| compound | space group | system | theory | remark | result | measured |
|---|---|---|---|---|---|---|
| SrThHf$_2$O$_7$ (strontium thorium hafnium oxide) | Imma | temperature: 300 | Boltzmann equation in PET-MAD, on a structure that the potential relaxed and DFT didn't | - | average phonon thermal conductivity at 300 K from Boltzmann transport with an ML potential 3.00 W/m·K; BTE-calculated κ$_{latt}$ in the direction of easiest heat flow at 300 K (ML interatomic potential) 3.36 W/m·K; Boltzmann-transport lattice thermal conductivity κ$_l$ along the poorest-conducting direction at 300 K from a machine-learned force field 2.77 W/m·K; κ$_L$ anisotropy (max/min) at 300 K from the phonon BTE with an ML potential 1.21; κ$_L$,avg (300 K, isotopically pure, BTE, MLIP) 3.01 W/m·K; MLIP-predicted mean relative line width of the phonon modes at 300 K from the Peierls-Boltzmann equation 3.80 % | - |
| monoclinic NaYSnS4 | P2/c | - | HSEsol | - | high-frequency dielectric constant 4.90; frequency of the lowest Γ-point optical mode 66 cm-1; maximum phonon frequency ω$_{max}$ at Γ (with NAC) 346 cm-1 | - |
| Zn3W3O8 | Cm | - | r2SCAN+U | the magnetic order is undecided | highest magnetic moment on any atom 0.87 Bohr magnetons; J$_s$ 0.00 T | - |
| Sc$_2$BiSe (scandium bismuth selenide) | P6$_3$/mmc | - | r²SCAN | - | volume 23.6 Å³/atom | - |
| SbAsO$_4$ | P-1 | - | r2SCAN+rVV10 | - | mass density 5.01 g cm⁻³; cohesion energy 4.27 eV/atom | - |
| Ba$_2$BiCdO$_6$ (barium bismuth cadmium oxide) | Fm-3m | - | r2SCAN, from the Fermi surface | - | direction-averaged plasma frequency 2.71 eV | - |
| LaPtSb | F-43m | - | HSE06 | - | computed band gap 0.78 eV | - |
| LiLuF$_4$ (lithium lutetium fluoride) | Pnma | - | r²SCAN | - | volume 10.8 Å³/atom | - |
| SrAg$_2$O$_4$ (strontium silver oxide) | I4$_1$/a | - | r2SCANh | - | volume 13.6 Å³/atom | - |
| GdAu$_3$O$_6$ (gadolinium gold oxide) | P-3m1 | (0001)-oriented surface | r²SCAN | - | surface energy σ 0.69 J/m² | - |
| HgGe$_6$SiSbAs | Imm2 | - | r²SCAN | - | magnetic moment 0.00 Bohr magnetons per atom | - |
| K$_4$Ca(CN$_2$)$_3$ | R-3m | temperature: 300 | HSE06 | - | maximum directional lattice thermal conductivity κ$_{lat}$ at T = 300 K (BTE with HSE06 force constants) 1.17 W/m·K; direction-averaged LTC in the isotopically pure limit at 300 K (phonon BTE at the HSE06 level) 1.17 W/m·K; HSE06-BTE ratio of four-phonon to total scattering for heat-conducting modes at T = 300 K 34.0 %; phonon mean-free-path at a normalised accumulated thermal conductivity of 0.5 at 300 K (Peierls–Boltzmann equation, HSE06) 3.1 nm; a-axis lattice thermal conductivity at 300 K (BTE, HSE06) 1.16 W/m·K; lattice thermal conductivity along the b axis at 300 K from the Boltzmann transport equation with HSE06 1.16 W/m·K | - |
| MgSc$_3$N$_4$ (magnesium scandium nitride) | Pm-3m | - | r²SCAN | - | highest magnetic moment on any atom 0.20 Bohr magnetons; J$_s$ 0.08 T; abs((N_↑ − N_↓)/(N_↑ + N_↓)) at E$_F$ 64 %; E(lowest non-FM order) − E(FM) 6 meV per magnetic atom | - |
| ZnAl$_2$SnP$_4$ (zinc aluminum tin phosphide) | I-4 | - | HSE06 | - | computed minimum vertical gap between the valence and conduction bands 2.18 eV; computed band gap with SOC 2.02 eV | - |
| MgAuZn2 | F-43m | (310) surface | r²SCAN | - | surface energy σ 0.80 J/m² | - |
| Co$_6$Ni$_9$Ga intermetallic | P-6m2 | - | phonons alone in PBEsol, with the spins held in order, at 300 K | - | intrinsic (phonon-limited) resistivity ρ at 300 K 5.66 μΩ·cm; electronic mean free path ℓ (300 K, phonon scattering only) 30.2 nm | - |
| CaLa$_2$Ta$_2$N$_6$ (calcium lanthanum tantalum nitride) | I4/mmm | - | r²SCAN | - | mass density 7.79 g cm⁻³; energy above the convex hull of competing phases 14 meV per atom; cohesion energy 6.50 eV/atom | - |
| BeAl2C2 | R3m | - | G0W0 from r2SCAN | - | computed spin-orbit-corrected G0W0 minimum direct gap 2.66 eV; smallest vertical gap minus band gap by single-shot GW including spin-orbit effects 0.80 eV | - |
| Li2Ca6Sc4O11 | R-3m | - | r²SCAN | - | volume 13.1 Å³/atom | - |
| Pb$_2$MoO$_4$ (lead molybdenum oxide) | P-42$_1$c | - | r2SCAN+U | - | computed band gap 1.54 eV | - |
| CaNbO$_2$F | Pbcm | - | r²SCAN | - | magnetic moment 0.00 Bohr magnetons per atom | - |
| Ca4CrIrV2O12 | P-1 | - | r2SCAN+U | - | highest magnetic moment on any atom 2.32 Bohr magnetons; J$_s$ 0.00 T; E(lowest non-FM order) − E(FM) -13 meV per magnetic atom | - |
| LiCu intermetallic | R-3m | - | r²SCAN | - | mass density 4.20 g cm⁻³; energy above the convex hull of competing phases 31 meV per atom; cohesion energy 2.74 eV/atom; density of states at the Fermi energy 0.32 per eV per atom | - |
| Mg$_3$Ni$_{20}$B$_6$ (magnesium nickel boride) | Fm-3m | - | r²SCAN | - | shear modulus 96 GPa; elastic modulus 251 GPa | - |
| ZrTaB$_4$ (zirconium tantalum boride) | Immm | - | r²SCAN | - | formation enthalpy -0.88 eV/atom | - |
| alpha-MgAgSb | - | - | HSE06 | - | computed band gap 0.30 eV | band gap = 0.16 eV (estimate from experiment) |
| RbBa2Al5Si3O16 | P1 | (120) surface | r²SCAN | may be polar | surface energy σ 1.31 J/m² | - |
| Sn2GeSi | I-42d | - | HSE06+D3 | - | magnetic moment 0.00 Bohr magnetons per atom | - |
| ordered Hf$_{0.5}$Zr$_{0.5}$Os | Amm2 | - | r²SCAN | - | volume 17.9 Å³/atom | - |
| MgAl3SiAs5 | C2221 | temperature: 300 | Boltzmann equation in r2SCAN | - | isotropic average of the lattice thermal conductivity at 300 K at the r2SCAN level 32.4 W/m·K; smallest eigenvalue of the κ$_L$ tensor at 300 K (r2SCAN-BTE) 25.62 W/m·K; ratio of maximum to minimum directional lattice thermal conductivity at 300 K from the Boltzmann transport equation with the r2SCAN functional 1.40; mean relative spectral width of the phonon modes at 300 K from Boltzmann transport theory at the r²SCAN level 0.39 % | - |
| Au$_4$InGa$_3$O$_8$ (gold indium gallium oxide) | P6$_3$/mmc | - | r²SCAN | with spin-orbit coupling | energy above the convex hull of competing phases 51 meV per atom | - |
| Mn$_2$AsTe | P-6m2 | - | r²SCAN | - | mass density 6.22 g cm⁻³; energy above the convex hull of competing phases 124 meV per atom; cohesion energy 3.30 eV/atom; density of states at the Fermi energy 0.41 per eV per atom | - |